First-principles data

crystal & space group & system & functional & remark & result & measured \\
\hline
As2S3 & #62 & - & r²SCAN+D3(BJ) & - & average volume per atom 21.8 Å3/atom & As2S3 (P21/c): volume 23.38 Å³/atom (diffraction) \\
C4H9NO2Se & #2 & at 6 GPa & B3LYP+SOC & - & calculated min. direct gap 5.061 eV & - \\
CuTaNbSb3 & #24 & - & r2SCAN & - & calculated VBM–CBM gap 0.00 eV & - \\
In2Al2SeS3 & #12 & - & PBEsol & - & average volume per atom 25.8 Å3/atom & - \\
Y4AsP2Se & #10 & - & r2SCAN & - & formation energy from the elements -1.99 eV per atom & - \\
cubic SrVO3 & Pm-3m & +2.25% shear strain between [110] and [001] & revTPSS & - & density of states N(E) averaged over approximately EF ± 0.2 eV 0.331 states/eV per atom & - \\
SrMg5 & #191 & - & vdW-DF3-opt2 & - & formation energy from the elements -0.06 eV per atom & - \\
H4MnO2Cl2 & #12 & -1.5% uniaxial strain along [001] & LDA+U & not the ground state & electron effective mass m* 0.42 mₑ & - \\
Ca2Ir2Al7Cd & #10 & - & PBEsol & - & density of states N(E) averaged over approximately EF ± 0.4 eV 0.366 states/eV per atom; shear modulus (VRH average) 43.08 GPa; Young's modulus E in the Hill approximation 110.0 GPa; Poisson's ratio (Voigt–Reuss–Hill average) 0.277; polycrystalline longitudinal elastic wave velocity vl 5.008 km s⁻¹; speed of sound (shear waves, polycrystal) 2.782 km s⁻¹ & - \\
ilmenite-type CaSnO3 & - & - & PBEsol & - & bulk modulus B 132 GPa & CaSnO3 (Pnma): bulk modulus 163 GPa \\
Li2PbO3 & #36 & - & PBEsol & - & lowest zone-centre optic mode frequency (negative when imaginary) 65.66 cm^-1 & - \\
TiOsFeAl & F-43m & +3.6% biaxial strain in the (001) plane, other dimensions held & PBEsol & - & calculated VBM–CBM gap 0.00 eV & - \\
In2Ga2BAs5 & #119 & - & r2SCAN & - & average volume per atom 22.9 Å3/atom & - \\
Nb2TaVGe4Sb4 & I4mm & - & PBEsol+DMFT & - & largest long-lived d-shell local moment in the paramagnetic state 0.260 μ_B; largest instantaneous d-shell magnetic moment 1.900 μ_B; quasi-particle mass in units of the bare band mass 1.142 & - \\
CdPo & #216 & - & PET-MAD-S 1.6 (machine-learned potential) & - & formation energy from the elements -0.37 eV per atom & - \\
Sr2Au10AlGa & #115 & - & PBEsol & - & density of states N(E) averaged over approximately EF ± 0.4 eV 0.345 states/eV per atom & - \\
NaBiS2 & #141 & +1% uniaxial strain along [110], other dimensions held & r2SCAN & - & total energy per atom referenced to zero strain 0.733 meV atom⁻¹; uniaxial tensile stress (negative in compression) 1.074 GPa & - \\
MoAu3Ni & #15 & - & PET-OMat-S (machine-learned potential) & - & lowest zone-centre optic mode frequency (negative when imaginary) -33.86 cm^-1 & - \\
VPdAu6 & C2/m & - & r2SCAN & - & formation energy from the elements -0.09 eV per atom & - \\
monoclinic Y2O3 & - & - & DD-RSH-CAM & - & calculated min. direct gap 7.093 eV; median photon energy of the optical transitions 11.99 eV & Y2O3 (Ia-3): band gap 5.6 eV (approximate value) \\
WTi4 & #12 & - & MACE-MPA-0 (machine-learned potential) & - & shear modulus (VRH average) 50.49 GPa; Young's modulus E in the Hill approximation 135.7 GPa; Poisson's ratio (Voigt–Reuss–Hill average) 0.344; polycrystalline longitudinal elastic wave velocity vl 5.324 km s⁻¹; speed of sound (shear waves, polycrystal) 2.598 km s⁻¹; Debye temperature ΘD from the average sound velocity 340.2 K & - \\
MoPdPt & #65 & - & PBEsol & - & Debye temperature ΘD from the average sound velocity 382.0 K & - \\
Y2Pt10In3Ga & #38 & - & PBEsol & - & average volume per atom 16.7 Å3/atom & - \\
Hf3Ti3CoSb2 & #189 & on the lattice of Hf3Zr3CoSb2 & PBEsol & - & elastic stiffness coefficient c33 140.0 GPa; elastic stiffness coefficient c44 59.92 GPa; Poisson's ratio (Voigt–Reuss–Hill average) 0.242; polycrystalline longitudinal elastic wave velocity vl 4.228 km s⁻¹; speed of sound (shear waves, polycrystal) 2.466 km s⁻¹; Debye temperature ΘD from the average sound velocity 298.7 K & - \\
C8H7AsO2 & #4 & - & rVV10 & - & bulk modulus B 11 GPa & - \\
bct In & - & - & PBEsol & - & unit cell dimension a 3.807 Å; lattice parameter c 3.559 Å; calculated density 7.392 g cm⁻³; mean nearest-neighbour distance 3.227 Å & a = 3.252, c = 4.946 Å (tetragonal, 299 K), density 7.31 g/cm³ (distorted ccp) \\
C4H6Cl10Ge4 & #2 & -1% uniaxial strain along [010] & MS0 & - & calculated VBM–CBM gap 4.62 eV & - \\
Pt2P & #140 & on the lattice of Ni2P & SCAN+rVV10 & - & calculated VBM–CBM gap 0.00 eV & - \\
BaLa2SnO6 & #123 & - & PBEsol & - & formation energy from the elements -2.09 eV per atom & - \\
stannite Cu2HgSnTe4 & - & +2.4% uniaxial strain along [001] & LDA & - & calculated VBM–CBM gap 0.00 eV & - \\
Al4CO4 & #36 & +0.5% uniaxial strain along [100] & r²SCANh & - & calculated min. direct gap 5.164 eV; median photon energy of the optical transitions 10.54 eV & - \\
ordered Nb3Al0.5Ga0.5 & #200 & - & PBEsol & - & average volume per atom 16.9 Å3/atom & - \\